{"compound": "zinc-blende GaP", "space_group": "F-43m", "experiment": "bulk modulus 88.7 GPa (zincblende)", "method": "DFT-PBEsol", "incompressibility [GPa]": 85}
{"compound": "Ga2SeS", "space_group": "P63mc", "system": "sheet, 1 layer", "method": "LDA+SOC", "remark": "doubtful", "ionization potential [eV]": 6.1}
{"compound": "strontium lanthanum gallate (SrLaGaO4)", "space_group": "No. 107", "system": "(100) surface plane, film 5.8 angstroms in thickness", "method": "LAK", "theoretical band-gap energy [eV]": 2.8}
{"compound": "MnSiO4", "space_group": "Cmmm", "system": "neutral Mn vacancy, 36-atom cell", "method": "DFT-PBE", "total spin moment per cell [Bohr magnetons]": 1, "largest atomic spin magnetic moment [Bohr magnetons]": 2.278}
{"compound": "ZrSnS2Se2", "space_group": "Pm", "system": "sheet, 1 layer", "method": "DFT (LDA)", "remark": "doubtful", "work function φ [eV]": 6.4}
{"compound": "BaAl2B2O7", "space_group": "No. 155", "experiment": "a = 5.001, c = 24.387 Å (single crystal)", "method": "DFT-PBE", "cell parameter a [angstrom]": 5.043, "lattice parameter c [angstrom]": 24.89, "ρ [g/cm3]": 2.952, "mean nearest-neighbour distance [angstrom]": 1.573, "average nearest-neighbor distance around Al (CN = 4) [angstrom]": 1.763}
{"compound": "WAlN2", "space_group": "No. 156", "system": "(11-20) surface plane, film 4.5 angstroms in thickness", "method": "vdW-DF-C09", "work function φ [eV]": 3.5}
{"compound": "In3Ga2P3As2", "space_group": "Imm2", "system": "(010) surface, 8.1 Å film", "method": "PBE0", "ionization potential [eV]": 5.7}
{"compound": "CsAu3S2", "space_group": "No. 164", "experiment": "volume 28.11 Å³/atom (diffraction)", "method": "PET-OMat-S (machine-learned potential)", "average volume per atom [Å³/atom]": 33}
{"compound": "SiGe", "space_group": "No. 160", "experiment": "Si0.5Ge0.5 (alloy, amorphous): optical gap 1.43 eV (film, hydrogenated a-Si,Ge:H, about 50 at.% Ge, magnetron sputtered, Tauc plot)", "method": "DFT-PBE", "theoretical maximum gap around the Fermi energy [eV]": 0.458, "theoretical HOMO-LUMO energy gap ΔEHL [eV]": 0.458}
{"compound": "Ag2CuAl2", "space_group": "No. 71", "system": "(001) surface plane, film 20.4 angstroms in thickness", "method": "revPBE+D3(BJ)", "work function φ [eV]": 4.1}
{"compound": "NiCu", "space_group": "P-6m2", "system": "(11-20) surface, 8.6 Å film", "method": "DFT-r2SCAN", "remark": "doubtful: it includes the strain energy of another functional's geometry", "surface formation energy [J m⁻²]": 2.1}